DFT results

Task: estimate the PBEsol result for L12 PtNi3 (Pm-3m) (+3% uniaxial strain along [110], other dimensions held).
Answer: average DOS within approximately ±0.2 eV of the Fermi level 1.609 states/eV per atom, mean Fermi velocity ⟨vF⟩ 2.552 10⁵ m/s, spin polarization around the Fermi energy -68.38 %, max. atomic spin moment ms 0.774 μB, strain energy per atom 11.21 meV/atom and axial stress under uniaxial loading (tensile positive) 10.46 GPa

Q: What does vdW-DF-C09 give for Nb7Mo (P4/mmm) (+1.5% biaxial strain in the (110) plane)?
A: The average DOS within approximately ±0.2 eV of the Fermi level is 1.300 states/eV per atom.

Q: What does PBEsol give for Nb2CoNi3 (Cmmm)?
A: The average DOS within approximately ±0.2 eV of the Fermi level is 1.100 states/eV per atom.

Task: estimate the LDA result for VIn2AlO6 (R3).
Answer: average DOS within approximately ±0.2 eV of the Fermi level 0.595 states/eV per atom, spin polarization around the Fermi energy 98.62 % and max. atomic spin moment ms 1.776 μB

Task: estimate the HSE06 result for Rb2KHg3Sb2 (R-3m).
Answer: average DOS within approximately ±0.2 eV of the Fermi level 0.677 states/eV per atom

Q: What does r²SCAN give for Ta2CrCo (P4/mmm)?
A: The average DOS within approximately ±0.2 eV of the Fermi level is 0.750 states/eV per atom, the mean Fermi velocity ⟨vF⟩ is 3.231 10⁵ m/s, the polycrystalline shear modulus in the Voigt-Reuss-Hill approximation is 76.94 GPa, the Hill Young's modulus EH is 208.4 GPa, the elastic stiffness constant C11 is 389.2 GPa and the elastic stiffness constant C12 is 185.4 GPa.

Task: estimate the MS0 result for Ti6In2O (P-3m1) (started as P-3m1).
Answer: average DOS within approximately ±0.2 eV of the Fermi level 0.954 states/eV per atom

Task: estimate the HISS result for Ba3GeAlSn2 (Imm2) (-4.5% uniaxial strain along [100]).
Answer: average DOS within approximately ±0.2 eV of the Fermi level 0.472 states/eV per atom, strain energy per atom 15.74 meV/atom and axial stress under uniaxial loading (tensile positive) -3.402 GPa

Task: estimate the HSE06 result for CoRu2Sb (Fm-3m) (+3% biaxial strain in the (111) plane, other dimensions held).
Answer: average DOS within approximately ±0.2 eV of the Fermi level 0.296 states/eV per atom, spin polarization around the Fermi energy 43.13 % and max. atomic spin moment ms 2.293 μB

Task: estimate the HSE06 result for MnRhCoGe (F-43m).
Answer: average DOS within approximately ±0.2 eV of the Fermi level 0.249 states/eV per atom, spin polarization around the Fermi energy 41.83 % and max. atomic spin moment ms 3.859 μB

Q: What does HSE06 give for TaCo2Ni (I-4m2) (+3% shear strain between [100] and [001])?
A: The average DOS within approximately ±0.2 eV of the Fermi level is 0.329 states/eV per atom, the spin polarization around the Fermi energy is -16.69 %, the max. atomic spin moment ms is 2.011 μB, the strain energy per atom is 4.658 meV/atom and the stress in shear is 3.936 GPa.

Task: estimate the optB88-vdW result for RuCu3Al6 (P3m1).
Answer: average DOS within approximately ±0.2 eV of the Fermi level 0.203 states/eV per atom

Task: estimate the HSE06 result for Nb3SnGe5 (C2) (on the lattice of V3SnGe5).
Answer: average DOS within approximately ±0.2 eV of the Fermi level 0.313 states/eV per atom

Q: What does WC give for Ge4SiC5 (Cm) (+0.5% uniaxial strain along [010]) (remark: doubtful)?
A: The average DOS within approximately ±0.2 eV of the Fermi level is 0.112 states/eV per atom.

Task: estimate the HISS result for NiAu4Cu3 (Pmmm) (remark: doubtful: it relaxed to a cell whose proportions differ from the given one's by over 8%).
Answer: average DOS within approximately ±0.2 eV of the Fermi level 0.231 states/eV per atom

Task: estimate the r²SCAN result for Hf4Mo (R-3m).
Answer: average DOS within approximately ±0.2 eV of the Fermi level 0.780 states/eV per atom, polycrystalline shear modulus in the Voigt-Reuss-Hill approximation 52.51 GPa, Hill Young's modulus EH 138.4 GPa, elastic stiffness constant C11 196.2 GPa, elastic stiffness constant C12 85.16 GPa and elastic stiffness constant C13 83.82 GPa

Q: What does HISS give for L12 FePd3 (Pm-3m) (-1.6% uniaxial strain along [110]) (remark: doubtful: the cells may be in different spin or electronic states, so their differences needn't come from the stated change)?
A: The average DOS within approximately ±0.2 eV of the Fermi level is 0.421 states/eV per atom, the spin polarization around the Fermi energy is -53.91 %, the max. atomic spin moment ms is 3.643 μB, the strain energy per atom is -60.94 meV/atom and the axial stress under uniaxial loading (tensile positive) is -2.316 GPa.
Measurements on unstrained FePd3 (ordered AuCu3 type, Pm-3m) find an ordered moment of 2.73 μB (for Fe).

Task: estimate the PBEsol result for TaHf7 (I4/mmm) (remark: doubtful: the cells may differ in a second way, such as a distortion that only some of them made, so their differences needn't come from the stated change).
Answer: average DOS within approximately ±0.2 eV of the Fermi level 1.546 states/eV per atom

Q: What does MS-PBEl give for Sr2PdCoSi2 (P-4m2)?
A: The average DOS within approximately ±0.2 eV of the Fermi level is 0.549 states/eV per atom, the spin polarization around the Fermi energy is 8.78 % and the max. atomic spin moment ms is 1.100 μB.

Task: estimate the rSCAN result for CsCl-type CdO.
Answer: average DOS within approximately ±0.2 eV of the Fermi level 0.265 states/eV per atom and mean Fermi velocity ⟨vF⟩ 1.500 10⁵ m/s

Q: What does LDA give for Pd3WSSe4 (P3m1)?
A: The average DOS within approximately ±0.2 eV of the Fermi level is 0.527 states/eV per atom.

Task: estimate the PBEsol result for Ta5VCr2 (I4/mmm).
Answer: average DOS within approximately ±0.2 eV of the Fermi level 1.297 states/eV per atom

Q: What does rev-vdW-DF2 give for Mn2CrTe6 (C2/m) (on the lattice of V2CrTe6)?
A: The average DOS within approximately ±0.2 eV of the Fermi level is 0.568 states/eV per atom, the spin polarization around the Fermi energy is -4.97 % and the max. atomic spin moment ms is 2.721 μB.

Task: estimate the PBEsol result for Cr2TiZr2N5 (R3m).
Answer: average DOS within approximately ±0.2 eV of the Fermi level 0.325 states/eV per atom, spin polarization around the Fermi energy -16.46 % and max. atomic spin moment ms 1.822 μB

Task: estimate the r²SCAN result for Ni3Cu5 (P4mm).
Answer: average DOS within approximately ±0.2 eV of the Fermi level 0.827 states/eV per atom

Q: What does r2SCAN+SOC give for CoS (I4/m)?
A: The average DOS within approximately ±0.2 eV of the Fermi level is 0.686 states/eV per atom.

Task: estimate the PBEsol+SOC result for UAu2 (Cmcm).
Answer: average DOS within approximately ±0.2 eV of the Fermi level 2.381 states/eV per atom, max. atomic spin moment ms 1.864 μB and max. abs. orbital moment on a single atom 2.868 μB
As measured, UAu2 (P6/mmm) has an ordered moment of 1 μB (for U, 2 K, magnetometry and neutron diffraction).

Task: estimate the r²SCAN result for PtRhNi (P3m1).
Answer: average DOS within approximately ±0.2 eV of the Fermi level 1.120 states/eV per atom, spin polarization around the Fermi energy -41.53 % and max. atomic spin moment ms 1.091 μB

Task: estimate the PBEsol result for ScCr4C4 (I4/m) (+1% uniaxial strain along [110], other dimensions held).
Answer: average DOS within approximately ±0.2 eV of the Fermi level 0.755 states/eV per atom, strain energy per atom 0.747 meV/atom and axial stress under uniaxial loading (tensile positive) 3.266 GPa

Task: estimate the TM result for Hf3VN (Pm-3m).
Answer: average DOS within approximately ±0.2 eV of the Fermi level 0.740 states/eV per atom

Q: What does PBEsol give for Co4NiPt4Cu (Cm) (at 1.5 GPa)?
A: The average DOS within approximately ±0.2 eV of the Fermi level is 1.012 states/eV per atom, the spin polarization around the Fermi energy is -57.84 % and the max. atomic spin moment ms is 1.908 μB.

Task: estimate the HISS result for Sc4TiCd5 (P4/mmm).
Answer: average DOS within approximately ±0.2 eV of the Fermi level 0.466 states/eV per atom, spin polarization around the Fermi energy -5.89 % and max. atomic spin moment ms 1.248 μB